| compound | space group | case | functional | remark | result | experiment |
|---|---|---|---|---|---|---|
| ordered PbZr0.5Ti0.5O3 | #25 | +1% biaxial strain parallel to (010) | GGA-PBEsol | - | cell parameter a 4.048 Å; lattice parameter b 7.878 Å; c 4.308 Å; mass density 7.850 g/cm^3; average distance from each atom to its closest neighbor 2.034 Å; minimum distance from Pb to its nearest neighbors 2.470 Å | - |
| hexagonal niobium diboride | - | under biaxial strain of +2.4% in the (0001) plane, other dimensions fixed | GGA-PBEsol | - | frequency of the lowest Γ-point optical mode (negative values denote imaginary frequencies) 401.4 1/cm | - |
| InBNSb | #160 | - | PET-OMat-S (machine-learned potential) | - | G_Hill 43.34 GPa; aggregate Young's modulus Y (VRH) 110.7 GPa; elastic constant C11 158.0 GPa; elastic constant C12 52.37 GPa; elastic constant C13 35.88 GPa; elastic constant C33 182.3 GPa | - |
| Pm | Fm-3m | - | GGA-PBE | - | K_0 37 GPa | Pm (P63/mmc): bulk modulus = 38 GPa (298 K) |
| BiRuO3 | #160 | - | GGA-PBE | doubtful: it includes the strain energy of another functional's geometry | ΔH_f -0.8 eV per atom | - |
| Zr2Br3Cl5 | P1 | -1% biaxial strain in the (001) plane | r²SCAN | - | calculated min. direct gap 3.473 eV | - |
| zinc-blende GaP | F-43m | -1% uniaxial strain along [110] | PBE0@PBE | - | calculated min. direct gap 3.439 eV | unstrained GaP (F-43m): smallest direct gap = 2.74 eV |
| hexagonal cadmium(II) selenide | - | -0.8% biaxial strain parallel to (11-20) | GGA-PBEsol | - | frequency of the lowest Γ-point optical mode (negative values denote imaginary frequencies) 28.75 1/cm | - |
| Pb3Cl5Br | #36 | at a pressure of 4.5 GPa | DFT-LDA | doubtful | direction-averaged hole mass m_h (harmonic mean) 2.634 m_0 | - |
| C11b Hf2Cu | - | -1.2% [001] uniaxial strain | GGA-PBEsol | - | cell parameter a 3.148 Å; c 10.87 Å; mass density 12.96 g/cm^3; average distance from each atom to its closest neighbor 2.797 Å; minimum distance from Cu to its nearest neighbors 2.797 Å; distance from copper to the furthest atom in its first coordination sphere 3.148 Å | unstrained Hf2Cu (I4/mmm): a = 3.17, c = 11.133 Å (diffraction) |
| Ti3VC2N2 | #8 | under biaxial strain of -3.6% in the (001) plane, other dimensions fixed | GGA-PBEsol | - | mean density of states in a window of roughly ±0.2 eV centred on E_F 0.381 states/eV per atom; strain energy per atom 62.09 meV atom⁻¹; average of the two in-plane principal stresses (tension taken as positive) -32.20 GPa | - |
| ordered In0.25Al0.75As | #8 | +2% [001] uniaxial strain | GGA-PBE | - | calculated band gap 1.1 eV | - |
| CuFeC2O6 | #148 | -2.25% biaxial strain parallel to (0001) | GGA-PBE | - | largest atomic spin magnetic moment 3.802 Bohr magnetons; strain energy per atom 8.203 meV atom⁻¹; average of the two in-plane principal stresses (tension taken as positive) -5.614 GPa | - |
| Ca3CdO4 | Cmmm | - | GGA-PBEsol | - | calculated min. direct gap 2.834 eV | - |
| 19H-carborundum | - | -2.4% biaxial strain parallel to (0001) | HSE06@PBE | - | calculated min. direct gap 4.127 eV | unstrained SiC (3C, F-43m): smallest direct gap = 5.8 eV (X5v-X1c critical point transition, assigned with band calculation, reflectivity) |
| Sr2TiRuO6 | #87 | - | GGA-PBE | - | ΔH_f -2.5 eV per atom | - |
| HfSiC2 | P3m1 | - | r²SCAN | doubtful | direction-averaged hole mass m_h (harmonic mean) 3.231 m_0 | - |
| Al5GaN6 | P3m1 | - | GGA-PBEsol | - | calculated min. direct gap 3.398 eV | - |
| HfTi3O8 | Cmmm | -0.5% biaxial strain in the (001) plane | DFT-LDA | - | strain energy per atom 0.675 meV atom⁻¹; average of the two in-plane principal stresses (tension taken as positive) -2.066 GPa | - |
| In6GaNAs6 | #160 | - | r²SCAN | - | mean density of states in a window of roughly ±0.4 eV centred on E_F 0.089 states/eV per atom | - |
| fluorite-type PtSn2 | - | - | WC | - | V/N 22 Å³ per atom | volume = 22.19 Å³/atom (diffraction) |
| ordered Hg0.25Mg0.75S | #156 | - | SevenNet-0 (machine-learned potential) | - | G_Hill 18.27 GPa; aggregate Young's modulus Y (VRH) 48.93 GPa; elastic constant C11 77.69 GPa; elastic constant C12 42.08 GPa; elastic constant C13 35.55 GPa; elastic constant C33 75.22 GPa | - |
| VPtSSe3 | #156 | - | PBE+D3(BJ) | - | V/N 19 Å³ per atom | - |
| ordered Si0.5Ge0.5 | #194 | - | GGA-PBEsol | doubtful | mean density of states in a window of roughly ±0.2 eV centred on E_F 0.356 states/eV per atom | - |